Calculated properties

In experiments on C7H7NO3S (P-1) at ambient pressure, the volume is 10.10 Å³/atom (120 K, diffraction). Calculations on C₇H₇NO₃S (space group P1̄) (at 4 GPa) with r2SCAN+D3(BJ) yield a volume of 8 Å³ per atom.

With HSE06, we obtain for Lu2AsTe (space group P63/mmc) (on the lattice of Sc2AsTe) a density of states within about 0.2 eV of the Fermi level of 0.330 states/eV per atom.

In experiments on CrS (phase not stated), the formation enthalpy is -155.7 kJ/mol (298 K). Calculations on CrS (space group P63/mmc) with r²SCAN (remark: not the ground state; doubtful) yield a formation energy of -0.9 eV per atom.

With GGA-PBEsol, we obtain for LiFeSe₂ (space group I4̄2d) (remark: not the ground state) a density of 4.392 g/cm³, a mean distance to the nearest neighbour of 2.329 Å, a lattice constant a of 5.877 Å, a lattice constant c of 9.664 Å and a mean distance from the Fe site to its 4 nearest neighbours of 2.244 Å.

Calculations on Nb3TiB2Sn2 (space group P3m1) (on the lattice of Nb3TiC2Sn2) with GGA-PBEsol yield a bulk modulus of 185 GPa.

With r2SCAN+rVV10, we obtain for VSnS3Se (space group Pm) (on the lattice of TaSnS3Se) a theoretical band gap of 0.0 eV.

Calculations on CaMnF₆ (space group P312) with HSE06 yield a volume of 14 Å³ per atom.

With r²SCAN, we obtain for PbGeSi₄N₈ (space group I4̄) (+1.5% shear strain between [100] and [001]) a mean electron effective mass of 0.43 electron masses.

Calculations on CsMnFeCl6 (space group P-31m) with r²SCAN yield a volume of 31 Å³ per atom.

Calculations on TiSi₃NbC₅ (space group P3m1) (-1% uniaxial strain along [0001]) with GGA-PBEsol yield a volume of 12 Å³ per atom.

As measured, InN (P63mc) has a volume of 15.39 Å³/atom (diffraction). Calculations on indium(III) nitride (InN) (space group R3m) with MACE-MPA-0 (machine-learned potential) yield a volume of 16 Å³ per atom.

With MACE-MPA-0 (machine-learned potential), we obtain for β-trilithium tantalate (-1% uniaxial strain along [100]) an energy relative to the unstrained cell of 0.290 meV/atom and a uniaxial stress, positive in tension of -0.969 GPa.

Calculations on CaYCo₂Ga (space group Imm2) with MACE-MPA-0 (machine-learned potential) yield a bulk modulus of 76 GPa.

Calculations on Cs₂TaOCl₅ (space group I4mm) with r²SCAN yield a theoretical smallest direct gap of 3.199 eV.

Calculations on Ga₄AlN₂As₃ (space group R3m) with r²SCAN yield a volume of 18 Å³ per atom.

With PET-OMAD-S (machine-learned potential), we obtain for Lu₂Ge₂Te₇ (space group C2/m) a lowest optical phonon at the zone centre (negative if imaginary) of -86.81 cm⁻¹.

With PET-MAD-S 1.6 (machine-learned potential), we obtain for MgSn₂CdTe₄ (space group P2/m) a shear modulus (Hill average) of 21.45 GPa, a Young's modulus (Hill average) of 55.07 GPa, a Poisson's ratio (Hill average) of 0.284, a longitudinal speed of sound in a polycrystal of 3.401 km/s, a transverse speed of sound in a polycrystal of 1.869 km/s and an elastic Debye temperature of 199.8 K.

With LDA, we obtain for MnGa2Al6 (space group P-62m) (+1% uniaxial strain along [0001]) a density of states within about 0.2 eV of the Fermi level of 0.330 states/eV per atom.

With GGA-PBEsol, we obtain for Sc2Rh4ZnAl (space group P4/mmm) a volume of 15 Å³ per atom.

Calculations on Ti₂Fe (space group I4/mmm) (+1.5% biaxial strain in the (110) plane) with GGA-PBEsol yield a volume of 14 Å³ per atom.

Calculations on Pb₂TiSnO₆ (space group Fm3̄m) with r²SCAN yield a formation energy of -2.1 eV per atom.

With vdW-DF3-opt1, we obtain for SrAuSn₂ (space group Cmcm) (-2% uniaxial strain along [100]) a density of states within about 0.2 eV of the Fermi level of 0.364 states/eV per atom.

With TASK, we obtain for K₂LiTiCl₆ (space group P3̄m1) a largest spin moment on one atom of 0.939 μB.

Calculations on MoW₆Al (space group R3̄m) with GGA-PBEsol yield a lowest optical phonon at the zone centre (negative if imaginary) of 109.2 cm⁻¹.

With GGA-PBEsol, we obtain for Fe2NiPtGe8 (space group Immm) a net magnetic moment of 0.2 μB per atom.

Calculations on WTaMoRu5 (space group Cm) with PET-OMat-S (machine-learned potential) yield a formation energy of -0.1 eV per atom.

Calculations on V3MoC4 (space group P4/mmm) (on the lattice of V3CrC4) with r²SCAN yield a mean distance to the nearest neighbour of 2.020 Å and a mean distance from the Mo site to its 6 nearest neighbours of 2.080 Å.

Calculations on Cs₃MoO₃H₃ (space group R3) (+1% uniaxial strain along [1-100]) with r²SCAN yield an energy relative to the unstrained cell of 0.144 meV/atom and a uniaxial stress, positive in tension of 0.301 GPa.

Calculations on V₄Pt₃Co (space group P4/mmm) with GGA-PBEsol yield a density of 13.03 g/cm³, a mean distance to the nearest neighbour of 2.502 Å, a lattice constant a of 3.214 Å, a lattice constant c of 10.46 Å and a mean distance from the Pt site to its first shell of neighbours of 2.774 Å.

With BEEF-vdW, we obtain for In₇PAs₄Sb₂ (space group R3m) (remark: without LO-TO splitting) a highest zone-center phonon frequency of 282 cm⁻¹.

With TASK, we obtain for InPS (space group C2/m) a theoretical band gap of 1.4 eV.

With BEEF-vdW, we obtain for Hg₃CdSe₂Te₂ (space group R3m) a volume of 35 Å³ per atom.